Calculated properties

Q: What does MACE-MPA-0+D3(BJ) (machine-learned potential) give for LaAlTe3 (P3m1)?
A: The bulk elastic modulus is 21 GPa.

Q: What does DFT (PBEsol) give for GaPN2O (Cm, no. 8) (+3% equibiaxial strain in (001), other strain components zero)?
A: The calculated energy band gap is 2.7 eV.

Q: What does DFT (PBE) give for MgSnO2 (P4/nmm)?
A: The average volume per atom is 16 Å³ per atom.

Q: What does PBE+U give for AgCrMnO4 (Cmcm, no. 63)?
A: The enthalpy of formation is -1.5 eV per atom.

Task: estimate the MACE-MPA-0 (machine-learned potential) result for Li4Au2CdSn (R3m, no. 160).
Answer: Voigt–Reuss–Hill shear modulus 19.98 GPa, VRH Young's modulus 53.08 GPa, C11 94.76 GPa, C12 37.05 GPa, C13 24.43 GPa and C33 102.5 GPa

Task: estimate the DFT (PBE) result for YAl6InN8 (C2/m, no. 12) (under 12 GPa pressure).
Answer: length of lattice vector a 9.323 Å, lattice parameter b 4.331 Å, length of lattice vector c 8.532 Å, density 5.177 g cm⁻³, avg. NN distance r_NN 2.013 Å and average nearest-neighbor distance at the 6-coordinate Al site 2.109 Å

Task: estimate the DFT (PBEsol) result for ordered CdS0.25Se0.75 (P3m1, no. 156).
Answer: enthalpy of formation -0.6 eV per atom

Experimentally, GaN (F-43m) has a Knoop hardness of 1830 kgf/mm² (zincblende). Experimentally, GaN (P63mc) has a Poisson's ratio of 0.183 (298 K), a longitudinal speed of sound of 7.799 km/s (single crystal, average of measured single-crystal elastic constants) and a transverse speed of sound of 4.444 km/s (single crystal, average of measured single-crystal elastic constants). Experimentally, GaN (wurtzite, P63mc) has a Debye temperature of 600 K.
Q: What does DFT (PBEsol) give for zinc-blende GaN (F-43m, no. 216)?
A: The Poisson's ratio (Hill) is 0.262, the Vickers hardness H_V from an empirical formula is 16.09 GPa, the isotropic aggregate V_P is 7.350 km/s, the transverse wave speed c_T in a polycrystalline solid is 4.174 km/s and the Debye temperature from elastic wave velocities is 614.5 K.

Task: estimate the DFT (PBEsol) result for InAl3O6 (R3) (on the lattice of InGa3O6) (remark: doubtful).
Answer: hole effective mass m_h* harmonically averaged over directions 3.785 m_0

Q: What does PET-OMAD-S (machine-learned potential) give for LiMoSe2 (R-3m, no. 166)?
A: The C44 is 31.88 GPa, the Poisson's ratio (Hill) is 0.282, the isotropic aggregate V_P is 4.129 km/s, the transverse wave speed c_T in a polycrystalline solid is 2.276 km/s and the Debye temperature from elastic wave velocities is 293.6 K.

Q: What does DFT (PBEsol) give for CuFeSe2 (P-42m, no. 111) (biaxially strained by -3% in the (001) plane)?
A: The (001) out-of-plane strain is 2.941 %.

Task: estimate the r2SCAN meta-GGA result for PbMgFeH6 (F-43m, no. 216).
Answer: hole effective mass m_h* harmonically averaged over directions 3.067 m_0

Experimentally, HfN (Fm-3m) at ambient pressure has a volume of 11.53 Å³/atom (diffraction).
Task: estimate the DFT (PBEsol) result for WC-type HfN (under 5 GPa pressure).
Answer: average volume per atom 11 Å³ per atom

Q: What does PBE+D3(BJ) give for NbWS3Te (P3m1, no. 156)?
A: The calculated energy band gap is 0.0 eV.

In experiments on BaSb2O6 (P-31m), the volume is 15.59 Å³/atom (294 K, diffraction).
Q: What does PET-OMAD-S (machine-learned potential) give for BaSb2O6 (P-31m, no. 162)?
A: The average volume per atom is 16 Å³ per atom.

Task: estimate the PBE+U result for LiNiRuO4 (P2_1, no. 4).
Answer: average volume per atom 11 Å³ per atom

Task: estimate the LAK result for In6GaP5As2 (I4mm, no. 107).
Answer: calculated energy band gap 0.0 eV

Q: What does DFT (PBE) give for InBPAs (R3m)?
A: The enthalpy of formation is 0.3 eV per atom.

Task: estimate the r2SCAN meta-GGA result for SrPbTi2O6 (P4/mmm).
Answer: average volume per atom 12 Å³ per atom

Q: What does DFT-LDA give for MgPb4Se3Te2 (Cm, no. 8) (applied [100]–[010] shear of +1.5%)?
A: The conduction-band effective mass is 0.20 m_0.

Q: What does MACE-MPA-0 (machine-learned potential) give for FeMn2CSn (P4/mmm, no. 123)?
A: The bulk elastic modulus is 137 GPa.

Task: estimate the DFT (PBEsol) result for Ge3Si11 (Imm2, no. 44).
Answer: conduction-band effective mass 0.28 m_0

Q: What does B3LYP give for CuAlSiSe4 (I-4)?
A: The calculated energy band gap is 3.1 eV.

Q: What does rev-vdW-DF2 give for GaBN2 (P-6m2, no. 187)?
A: The bulk elastic modulus is 102 GPa.

Q: What does PBE0@PBE give for a sheet of MoTe2?
A: The valence band maximum below the vacuum level is 5.3 eV.

Task: estimate the DFT-LDA result for InGa3TeSe3 (P3m1) (-2.4% biaxial strain in the (0001) plane).
Answer: conduction-band effective mass 0.09 m_0

Task: estimate the MACE-MPA-0 (machine-learned potential) result for ordered ZrRuAs0.5P0.5 (P-6, no. 174).
Answer: lowest Γ-point phonon frequency excluding acoustic modes (imaginary reported as negative) 77.64 cm⁻¹

Q: What does r2SCAN meta-GGA give for InGaTe2 (I4/mcm) (+1.2% biaxial strain in the (001) plane)?
A: The E_strain is 1.129 meV atom⁻¹ and the mean in-plane stress σ_∥ (positive = tensile) is 0.524 GPa.

Q: What does DFT (PBE) give for 2H delafossite AgInO2 (biaxially strained by -1% in the (0001) plane)?
A: The (0001) out-of-plane strain is 0.534 %.

Q: What does DFT (PBE) give for ordered CdSe0.5Te0.5 (R3m, no. 160) (biaxially strained by +2.4% in the (0001) plane)?
A: The E_strain is 7.974 meV atom⁻¹ and the mean in-plane stress σ_∥ (positive = tensile) is 1.579 GPa.

In experiments on ZnTe (P63mc), the volume is 27.59 Å³/atom (diffraction).
Q: What does MACE-MPA-0+D3(BJ) (machine-learned potential) give for wurtzite ZnTe (P6_3mc, no. 186)?
A: The average volume per atom is 29 Å³ per atom.

Task: estimate the revPBE+D3(BJ) result for alpha-NaOH (Cmcm) (-1.5% uniaxial strain along [100]).
Answer: calculated minimum direct band gap 3.072 eV